First-principles data

Q: What does MACE-MPA-0 (machine-learned potential) give for Al3Ti3C4 (space group P3m1)?
A: The formation energy is -0.29 eV/atom.

Task: estimate the RPBE result for a 2D sheet of GST124 (GeSb2Te4) (+2% uniaxial strain along the shortest lattice vector).
Answer: electron affinity 3.91 eV

Q: What does AM05 give for ordered Ta0.6Nb0.4C (space group C2/m) ((010) biaxial strain, ε∥ = +2.4%, ε⊥ = 0)?
A: The calculated band gap is 0.00 eV.

In the lab, unstrained Si3N4 (P63/m) shows a volume of 10.39 Å³/atom (200 K, diffraction).
Task: estimate the GFN1-xTB (tight binding) result for beta-silicon nitride (space group P6_3/m) (+2% isotropic strain within the (0001) plane).
Answer: volume 11.7 Å³/atom

Task: estimate the MACE-MPA-0 (machine-learned potential) result for barium indium tantalate (Ba2InTaO6) (space group P4/mmm).
Answer: volume 14.9 Å³/atom

Q: What does HSE06@PBE give for LuGa2AlS6 (space group R3) ((0001) biaxial strain, ε∥ = +4.5%, ε⊥ = 0)?
A: The calculated smallest direct gap is 1.519 eV.

Task: estimate the PBE result for RuNi3Si8 (space group P4/mmm).
Answer: volume 13.8 Å³/atom

As measured, TiO2 (anatase, I41/amd) has an electron mass of 1 m_e (single crystal).
Q: What does PW91 give for rutile TiO2 (space group P42/mnm) (remark: doubtful)?
A: The electron effective mass is 0.87 m_e.